At the HSE06@PBE level, Lu2TaNbO8 (P2) shows a calculated widest band gap in the vicinity of the Fermi level of 5.628 eV and a calculated energy separation between the highest filled and lowest empty states of 5.628 eV.
At the DFT-r2SCAN level, chalcopyrite MgSnAs₂ shows a calculated widest band gap in the vicinity of the Fermi level of 0.824 eV and a calculated energy separation between the highest filled and lowest empty states of 0.824 eV.
Experimentally, undoped AlAs (F-43m) has a band gap of 2.2 eV (0 K). At the r2SCAN0 level, neutral V_Al in B3 aluminum arsenide (32 atoms per supercell) (remark: doubtful: the moment doesn't fit the electron count, so bands are partly filled on this k-mesh) shows a calculated widest band gap in the vicinity of the Fermi level of 1.664 eV, a calculated energy separation between the highest filled and lowest empty states of 0.000 eV, a net spin magnetic moment per cell of 0.750 μ_B and a maximum local spin moment of 0.091 μ_B.
According to WC, Li_Mg in Mg₂CoO₄ (No. 227) (site fraction 1/8) has a calculated widest band gap in the vicinity of the Fermi level of 0.340 eV and a calculated energy separation between the highest filled and lowest empty states of 0.000 eV.
When undoped Hf3N4 (I-43d) is measured, the band gap is 2.05 eV (soft X-ray absorption and emission spectroscopy). According to DFT-PBE, Al_Hf (4-fold site) in hafnium(IV) nitride (Hf₃N₄) (No. 141) (site fraction 1/12) has a calculated widest band gap in the vicinity of the Fermi level of 1.000 eV and a calculated energy separation between the highest filled and lowest empty states of 0.000 eV.
According to r2SCAN+D3(BJ), Sb_Se (next to 2 Hf and 1 Pt) in HfPtS₂Se₂ (No. 6) (site fraction 1/8) has a calculated widest band gap in the vicinity of the Fermi level of 0.275 eV and a calculated energy separation between the highest filled and lowest empty states of 0.000 eV.
According to DFT (LDA), neutral Sb_Bi in Rb₂Mg₂SbBi (No. 99) (24 atoms per supercell) has a calculated widest band gap in the vicinity of the Fermi level of 0.880 eV and a calculated energy separation between the highest filled and lowest empty states of 0.880 eV.
Experiment gives undoped SrTiO3 (Pm-3m) a band gap of 3.2 eV (298 K). According to DFT-PBE, Ga_Ti in tausonite (strontium titanate) (site fraction 1/8) has a calculated widest band gap in the vicinity of the Fermi level of 1.910 eV and a calculated energy separation between the highest filled and lowest empty states of 0.000 eV.
At the HSEsol level, neutral V_As (site 5 of 6) in GaAlAs₂ (No. 156) (36 atoms per supercell) (remark: doubtful) shows a calculated widest band gap in the vicinity of the Fermi level of 0.638 eV, a net spin magnetic moment per cell of 1 μ_B and a maximum local spin moment of 0.124 μ_B.
Experiment gives NiCO3 (R-3c) an ordered moment of 1.9 μB (for Ni, at 4.5 K, by neutron diffraction, on a powder). At the DFT-HSE06 level, NiCO3 (R-3c) shows a calculated widest band gap in the vicinity of the Fermi level of 5.403 eV, a calculated energy separation between the highest filled and lowest empty states of 5.403 eV and a maximum local spin moment of 1.734 μ_B.
At the RPBE level, Al₆As₅Sb (No. 156) shows a calculated widest band gap in the vicinity of the Fermi level of 0.756 eV and a calculated energy separation between the highest filled and lowest empty states of 0.756 eV.
At the DFT-PBEsol level, AlInGa₂P₃As (No. 6) shows a calculated widest band gap in the vicinity of the Fermi level of 0.950 eV and a calculated energy separation between the highest filled and lowest empty states of 0.950 eV.
Experiment gives undoped NaSnP (P63mc) a band gap of 0.95 eV (powder, diffuse reflectance). According to DFT-HSE06, neutral Pᵢ in NaSnP (No. 186) (24 atoms per supercell) has a calculated widest band gap in the vicinity of the Fermi level of 0.602 eV and a calculated energy separation between the highest filled and lowest empty states of 0.000 eV.
When CdPSe3 (R-3) is measured, the band gap is 2.29 eV. At the DFT-HSE06 level, CdPSe₃ (No. 148) shows a calculated widest band gap in the vicinity of the Fermi level of 2.166 eV and a calculated energy separation between the highest filled and lowest empty states of 2.166 eV.
According to DFT-PBE, C_N (4-fold site) in AlBN₂ (No. 6) (site fraction 1/16) (remark: doubtful) has a calculated widest band gap in the vicinity of the Fermi level of 0.846 eV.
At the DFT-HSE06 level, Pb3ZrTi2O9 (P4mm) shows a calculated widest band gap in the vicinity of the Fermi level of 2.889 eV and a calculated energy separation between the highest filled and lowest empty states of 2.889 eV.
In experiments on undoped SiO2 (P42/mnm), the optical gap is 8.75 eV (single crystal, 290 K, optical absorption threshold). According to DFT-HSE06, a neutral Si vacancy in stishovite (SiO2) (P42/mnm) (48-atom cell) has a calculated widest band gap in the vicinity of the Fermi level of 6.008 eV and a calculated energy separation between the highest filled and lowest empty states of 0.000 eV.
At the DFT-PBE level, N_O (site 2 of 6) in HfZr₃O₈ (No. 38) (with 12.5% nitrogen) shows a calculated widest band gap in the vicinity of the Fermi level of 1.714 eV and a calculated energy separation between the highest filled and lowest empty states of 0.576 eV.
Experimentally, H2O (ice, P63/mmc) has an optical gap of 7.4 eV (ultraviolet absorption edge). At the DFT-r2SCAN level, ice VIII (water) (No. 141) shows a calculated widest band gap in the vicinity of the Fermi level of 5.918 eV and a calculated energy separation between the highest filled and lowest empty states of 5.918 eV.
At the PBE+D3 level, H4NF (P63mc) shows a calculated widest band gap in the vicinity of the Fermi level of 6.194 eV and a calculated energy separation between the highest filled and lowest empty states of 6.194 eV.
Experimentally, CdZn3O4 (alloy, P63mc) has a band gap of 2.46 eV (film, near-band-edge luminescence). At the DFT-r2SCAN level, a neutral O vacancy (site 3 of 4) in CdZn3O4 (P3m1) (32-atom cell) shows a calculated widest band gap in the vicinity of the Fermi level of 0.820 eV and a calculated energy separation between the highest filled and lowest empty states of 0.820 eV.
At the HSEsol level, a neutral O interstitial in Na3OCl (Pm-3m) (40-atom cell) shows a calculated widest band gap in the vicinity of the Fermi level of 2.037 eV, a calculated energy separation between the highest filled and lowest empty states of 0.598 eV, a net spin magnetic moment per cell of 2 μ_B and a maximum local spin moment of 0.944 μ_B.
At the DFT-r2SCAN level, InAl₄P₃As₂ (No. 160) shows a calculated widest band gap in the vicinity of the Fermi level of 1.597 eV and a calculated energy separation between the highest filled and lowest empty states of 1.597 eV.
According to TPSS, As_Si (site 1 of 5) in Ge₃Si₅ (No. 6) (with 5% arsenic) has a calculated widest band gap in the vicinity of the Fermi level of 0.340 eV and a calculated energy separation between the highest filled and lowest empty states of 0.000 eV.
At the DFT-HSE06 level, N substituting for O (site 1 of 3) in MgSc2GeO6 (P21/c) (1 in 24) (remark: doubtful) shows a calculated widest band gap in the vicinity of the Fermi level of 2.974 eV.
According to HSE03, neutral V_O (site 4 of 8) in Ti₃GeO₈ (No. 6) (24 atoms per supercell) has a calculated widest band gap in the vicinity of the Fermi level of 2.990 eV and a calculated energy separation between the highest filled and lowest empty states of 2.990 eV.
According to DFT-r2SCAN, neutral V_C (site 4 of 4) in Si₂C₃ (No. 119) (50 atoms per supercell) has a calculated widest band gap in the vicinity of the Fermi level of 1.085 eV and a calculated energy separation between the highest filled and lowest empty states of 1.085 eV.
In the lab, Ga0.5In0.5As (alloy) shows a band gap of 0.8 eV (polycrystal, 100 K, direct, n = 5e16 to 2.5e18 cm-3, photoconductivity). According to DFT-HSE06, InGaAs₂ (No. 156) has a calculated widest band gap in the vicinity of the Fermi level of 0.300 eV and a calculated energy separation between the highest filled and lowest empty states of 0.300 eV.
At the DFT-r2SCAN level, a two-dimensional (2D) nanosheet of InSb₃Se₃Te₃ shows a calculated widest band gap in the vicinity of the Fermi level of 0.673 eV and a calculated energy separation between the highest filled and lowest empty states of 0.673 eV.
According to DFT-PBE, neutral V_O (next to 1 Ti and 1 Zr) in PZT 50/50 (Pb₂ZrTiO₆) (No. 38) (30 atoms per supercell) has a calculated widest band gap in the vicinity of the Fermi level of 1.189 eV and a calculated energy separation between the highest filled and lowest empty states of 0.951 eV.
At the PBE+D3 level, P_Se (next to 3 Bi) in Bi₃Sb₃Se₄Te₅ (No. 1) (site fraction 1/8) shows a calculated widest band gap in the vicinity of the Fermi level of 0.233 eV and a calculated energy separation between the highest filled and lowest empty states of 0.000 eV.
According to DFT-PBEsol, La_Sr in SrCd₂As₂ (No. 164) (site fraction 1/6) has a calculated widest band gap in the vicinity of the Fermi level of 0.255 eV and a calculated energy separation between the highest filled and lowest empty states of 0.000 eV.